Simulation summary

## Ir1 Ta1 (space group Cmmm)
PBEsol results
DOS near E_F (about ±0.2 eV): 0.757 states/eV per atom
mean carrier speed at the Fermi energy: 4.682 10⁵ m/s

## LaPdCuZn (space group R3m), -1.2% biaxial strain in the (11-20) plane
mBEEF results
DOS near E_F (about ±0.2 eV): 0.553 states/eV per atom
mean carrier speed at the Fermi energy: 5.247 10⁵ m/s

## Sc3RuRh2Ga3 (space group P-62m)
HSE06 results
DOS near E_F (about ±0.2 eV): 0.568 states/eV per atom

## CuAl2-type FeGe2, -2.4% uniaxial strain along [001]
HSE06 results
DOS near E_F (about ±0.2 eV): 0.242 states/eV per atom
spin polarization near E_F: 46.22 %
largest single-site spin moment (m_max): 2.618 μB
measured: unstrained FeGe2 (I4/mcm): ordered moment 1.2 μB (for Fe)

## SrCaPt2Al (space group Imm2)
PBEsol results
DOS near E_F (about ±0.2 eV): 0.401 states/eV per atom
Hill-averaged shear modulus G_H: 36.70 GPa
E_VRH: 95.31 GPa
Hill-averaged Poisson ratio: 0.298
polycrystalline longitudinal elastic wave velocity v_l: 3.942 km s⁻¹
S-wave velocity of the polycrystalline material: 2.112 km s⁻¹

## α-Ta, +6.75% shear strain between [110] and [001]
r²SCAN results
DOS near E_F (about ±0.2 eV): 1.330 states/eV per atom
mean carrier speed at the Fermi energy: 5.875 10⁵ m/s
isotropically averaged Drude plasma energy: 8.840 eV
bulk resistivity × MFP, directional mean: 4.276 10⁻¹⁶ Ω m²
ΔE vs. the undeformed cell: 19.30 meV atom⁻¹
shear component of the stress tensor: 4.885 GPa
measured: unstrained Ta (Im-3m): plasma energy 7.2 eV (295 K, Drude fit)

## Lu3 Mg1 O1 (space group Pm-3m), +3% biaxial strain in the (111) plane
r2SCAN+D4 results
DOS near E_F (about ±0.2 eV): 0.530 states/eV per atom

## Co1 Cu1 Hf2 (space group Fm-3m)
r2SCAN+rVV10 results
DOS near E_F (about ±0.2 eV): 0.778 states/eV per atom
mean carrier speed at the Fermi energy: 3.312 10⁵ m/s

## Au4 Ge1 Mg2 Zr1 (space group P4/mmm), on the lattice of Mg2ZrRh4Ge
r²SCAN results
DOS near E_F (about ±0.2 eV): 0.386 states/eV per atom

## Nb1 Ta3 (space group Fm-3m)
SCAN+rVV10 results
DOS near E_F (about ±0.2 eV): 1.332 states/eV per atom
mean carrier speed at the Fermi energy: 5.847 10⁵ m/s

## Ge5 Sn3 (space group R3m)
TPSS results
DOS near E_F (about ±0.2 eV): 0.068 states/eV per atom

## Ga2 Ge1 (space group C2/m)
HSE06 results
remark: doubtful: the cells may differ in a second way, such as a distortion that only some of them made, so their differences needn't come from the stated change
DOS near E_F (about ±0.2 eV): 0.357 states/eV per atom
mean carrier speed at the Fermi energy: 13.16 10⁵ m/s

## Y2PdTe (space group R-3m)
HSE06 results
DOS near E_F (about ±0.2 eV): 0.520 states/eV per atom
mean carrier speed at the Fermi energy: 3.871 10⁵ m/s

## Cu1 Ge1 Rh2 (space group P4/mmm)
LDA results
DOS near E_F (about ±0.2 eV): 0.679 states/eV per atom
mean carrier speed at the Fermi energy: 2.745 10⁵ m/s

## CrB-type VB (space group Cmcm), -0.8% uniaxial strain along [010]
LAK results
DOS near E_F (about ±0.2 eV): 0.287 states/eV per atom
mean carrier speed at the Fermi energy: 4.075 10⁵ m/s
ΔE vs. the undeformed cell: 1.303 meV atom⁻¹
axial stress under uniaxial loading (tensile positive): -5.330 GPa

## Ba2 Rh2 Zn1 (space group R-3m), -0.8% biaxial strain in the (0001) plane
r²SCAN results
DOS near E_F (about ±0.2 eV): 0.623 states/eV per atom
avg. in-plane stress (+ = tension): -1.115 GPa

## VPt2Al (space group Fm-3m)
BLYP results
DOS near E_F (about ±0.2 eV): 1.104 states/eV per atom
mean carrier speed at the Fermi energy: 2.725 10⁵ m/s
spin polarization near E_F: 50.23 %
largest single-site spin moment (m_max): 1.758 μB

## Ag
WC results
DOS near E_F (about ±0.2 eV): 0.270 states/eV per atom
mean carrier speed at the Fermi energy: 14.02 10⁵ m/s
isotropically averaged Drude plasma energy: 9.056 eV
bulk resistivity × MFP, directional mean: 8.543 10⁻¹⁶ Ω m²
measured: plasma energy 8.9 eV (Drude fit to optical data)

## Cd1 Ga2 Pt2 (space group P-3m1)
HISS results
DOS near E_F (about ±0.2 eV): 0.278 states/eV per atom

## TiPt2 (space group Cmcm)
AM05 results
DOS near E_F (about ±0.2 eV): 0.856 states/eV per atom

## Nb2 Pd1 (space group P4/nmm), on the lattice of V2Pd
MS-B86bl results
DOS near E_F (about ±0.2 eV): 0.684 states/eV per atom

## S1 Se1 Te2 Zr2 (space group P3m1), -3% biaxial strain in the (0001) plane
rVV10 results
DOS near E_F (about ±0.2 eV): 0.291 states/eV per atom
ΔE vs. the undeformed cell: 15.58 meV atom⁻¹
avg. in-plane stress (+ = tension): -2.998 GPa

## C2 In1 Nb4 Te1 (space group P-6m2)
r²SCAN results
DOS near E_F (about ±0.2 eV): 0.486 states/eV per atom

## B1 Ca1 Pd3 (space group P4mm), +1.5% shear strain between [001] and [110]
mBEEF results
DOS near E_F (about ±0.2 eV): 0.383 states/eV per atom
ΔE vs. the undeformed cell: 0.188 meV atom⁻¹
shear component of the stress tensor: 0.197 GPa